First-principles data

When h-BN (+3% uniaxial strain along [11-20]) is calculated with GFN1-xTB (tight binding), the calculated smallest direct gap is 3.254 eV. As measured, BN (hexagonal (layered), P63/mmc) has a smallest direct gap of 6.42 eV (film, 300 K, photocurrent excitation spectroscopy).